{"compound": "Ta4AlSi", "space_group": "I422", "method": "PBEsol", "heat of formation [eV/atom]": -0.38}
{"compound": "purple plague (AuAl2)", "space_group": "Fm-3m", "method": "PBEsol", "lowest ω_opt(Γ) (< 0 if imaginary) [1/cm]": 228.6}
{"compound": "La-Ni-Ir compound La4Ni3Ir", "space_group": "Pm", "method": "PET-OMat-S (machine-learned potential)", "G_H [GPa]": 10.83, "VRH-averaged elastic modulus E [GPa]": 30.03, "frequency of the highest optical mode at Γ in the computed cell [1/cm]": 248.4, "mixing energy relative to LaIr and LaNi in the R-3m structure [meV/atom]": -2.746, "Poisson's ratio (Voigt–Reuss–Hill average)": 0.387, "longitudinal sound speed in the polycrystalline material [km s⁻¹]": 2.899}
{"compound": "ordered Sn0.5Si0.5O2", "space_group": "I-4", "system": "(001) biaxial strain, ε = +3%", "method": "r2SCAN", "remark": "without LO-TO splitting", "maximum zone-center phonon frequency (no LO-TO splitting) [1/cm]": 978}
{"compound": "BaOsRuO6 (barium osmium ruthenium oxide)", "space_group": "P312", "method": "HSE06", "remark": "doubtful", "magnetization M [Bohr magnetons per atom]": 0.00}
{"compound": "Ta-Ru-Co compound TaRuCo", "space_group": "P63/mmc", "system": "-3% axial strain in the [0001] direction", "method": "r2SCAN", "remark": "without LO-TO splitting", "maximum zone-center phonon frequency (no LO-TO splitting) [1/cm]": 301}
{"compound": "IrAsTe", "space_group": "P213", "method": "r2SCAN", "calculated E_g^dir [eV]": 1.635}
{"compound": "CsKNaAs (cesium potassium sodium arsenide)", "space_group": "P-3m1", "method": "HSE06", "remark": "doubtful: two programs disagree under PBEsol", "c-axis length [Å]": 12.13}
{"compound": "La-Hf-Co-Ir compound LaHf2CoIr", "space_group": "Cmcm", "method": "r²SCAN+rVV10", "calculated band gap [eV]": 0.00}
{"compound": "HgZn5S3Te3", "space_group": "P3m1", "method": "PBEsol", "G_H [GPa]": 22.05, "VRH-averaged elastic modulus E [GPa]": 58.52, "elastic stiffness constant C11 [GPa]": 84.73, "elastic stiffness constant C12 [GPa]": 41.52, "elastic stiffness constant C13 [GPa]": 35.52, "elastic stiffness constant C33 [GPa]": 115.2}
{"compound": "LaAg2Ga2", "space_group": "I4/mmm", "method": "LDA", "lowest ω_opt(Γ) (< 0 if imaginary) [1/cm]": 52.36}
{"compound": "Y-Zn-Al compound YZn2Al", "space_group": "Amm2", "method": "r²SCAN+SOC", "volume per atom [Å3/atom]": 18.5}
{"compound": "CsCuSe (cesium copper selenide)", "space_group": "Cmcm", "system": "-2.4% axial strain in the [100] direction", "method": "MACE-MPA-0+D3(BJ) (machine-learned potential)", "volume per atom [Å3/atom]": 35.0}
{"compound": "Ni-Ag compound Ni5Ag3", "space_group": "Cmmm", "system": "same cell size and shape as Pd5Ag3", "method": "PET-OMat-S (machine-learned potential)", "remark": "without LO-TO splitting", "maximum zone-center phonon frequency (no LO-TO splitting) [1/cm]": 155}
{"compound": "tin(II) sulfide (SnS)", "space_group": "Cmc21", "system": "(001) biaxial strain, ε = -3%", "method": "PBEsol on HSE06 bands with spin–orbit coupling", "electron mobility averaged over all directions at 300 K [cm²/Vs]": 262.5, "mean μ_e in the strained plane at 300 K [cm²/Vs]": 281.1, "electron drift mobility at 300 K, perpendicular to the strain plane [cm²/Vs]": 225.2, "directionally averaged hole mobility at 300 K [cm²/Vs]": 128.5, "⟨μ_h⟩ in the strained plane (300 K) [cm²/Vs]": 91.49, "300 K hole mobility in the direction normal to the strained plane [cm²/Vs]": 202.4, "observed": "SnS (Pnma): electron mobility 92 cm²/(V s) (single crystal, 1.7e+18 carriers per cm³, 298 K, n-type, S-deficient SnS1-x (Sn:S about 1:0.96)); unstrained SnS (orthorhombic, distorted NaCl, Pnma): hole mobility 90 cm²/(V s) (300 K)"}
{"compound": "Mg-Sc-Ag compound Mg2ScAg", "space_group": "P4mm", "method": "r2SCAN", "DOS within ~0.2 eV of E_F [states/eV per atom]": 0.503, "mean Fermi speed [10⁵ m/s]": 5.305, "intraband plasma frequency ω_p (isotropic average) [eV]": 4.610, "Drude plasma frequency for light polarized in the basal plane [eV]": 4.614, "bare c-axis plasma frequency ω_p,c [eV]": 4.604, "product of resistivity and electron mean free path, averaged over directions [10⁻¹⁶ Ω m²]": 14.27}
{"compound": "Ti2MoZr6N3 (titanium molybdenum zirconium nitride)", "space_group": "C2/m", "method": "PBEsol", "B_0 [GPa]": 153}
{"compound": "In4P2BiSb", "space_group": "P-4m2", "method": "MS0", "heat of formation [eV/atom]": -0.09}
{"compound": "Pd-Au-Ni-Sn compound PdAuNi2Sn8", "space_group": "I4/mmm", "method": "WC", "remark": "doubtful: it includes the strain energy of another functional's geometry", "mixing energy relative to PdNiSn4 and AuNiSn4 in the P4/mmm structure [meV/atom]": 2.141}
{"compound": "FePtF6 (iron platinum fluoride)", "space_group": "R-3", "method": "HSE06", "calculated band gap [eV]": 0.00}
{"compound": "Ti3Ge4Si2", "space_group": "C222", "method": "vdW-DF3-opt1", "DOS within ~0.2 eV of E_F [states/eV per atom]": 0.455}
{"compound": "BaRh2GeAs", "space_group": "I4mm", "system": "+3% biaxial strain in the (001) plane", "method": "r2SCAN", "lowest ω_opt(Γ) (< 0 if imaginary) [1/cm]": 75.66}
{"compound": "LaPtBiO6 (lanthanum platinum bismuth oxide)", "space_group": "P312", "method": "LDA", "heat of formation [eV/atom]": -1.83}
{"compound": "Sc-Zr compound Sc3Zr", "space_group": "Cmmm", "method": "HSE06", "calculated band gap [eV]": 0.00}
{"compound": "In3Ga3P4As2", "space_group": "P3m1", "method": "r²SCAN0", "calculated band gap [eV]": 1.87}
{"compound": "Na6AgAuO2 (sodium silver gold oxide)", "space_group": "P-6m2", "method": "LAK", "remark": "doubtful", "harmonic mean of the directional hole effective masses [mₑ]": 2.191}
{"compound": "ScAlN2", "space_group": "Pmc21", "system": "+1.5% uniaxial strain along [010]", "method": "PET-MAD-S 1.6 (machine-learned potential)", "remark": "doubtful: it relaxed to a cell whose proportions differ from the given one's by over 8%", "orientation-averaged phonon thermal conductivity at 300 K [W/mK]": 47.47, "average lattice thermal conductivity of the isotopically pure crystal at 300 K [W/mK]": 47.48}
{"compound": "silicon (Si)", "space_group": "Ia-3", "method": "MACE-MPA-0 (machine-learned potential)", "volume per atom [Å3/atom]": 18.4, "observed": "volume 18.26 Å³/atom (diffraction)"}
{"compound": "vanadium aluminum carbide MAX phase", "space_group": "P63/mmc", "system": "-2% axial strain in the [11-20] direction", "method": "LDA", "calculated band gap [eV]": 0.00, "observed": "unstrained V2AlC (MAX phase, P63/mmc): band gap 0 eV (a metal, no gap)"}
{"compound": "Ta-Pd compound Ta5Pd", "space_group": "Cmmm", "method": "MACE-MPA-0 (machine-learned potential)", "remark": "without LO-TO splitting", "maximum zone-center phonon frequency (no LO-TO splitting) [1/cm]": 158}
{"compound": "CuGaTeS", "space_group": "Cc", "method": "HSE06", "average distance d_avg from S to the 4 nearest atoms [Å]": 2.331, "average distance d_avg from Te to the 4 nearest atoms [Å]": 2.609}
{"compound": "Y2ZrP3 (yttrium zirconium phosphide)", "space_group": "Fmmm", "method": "HISS+SOC", "DOS within ~0.4 eV of E_F [states/eV per atom]": 0.216}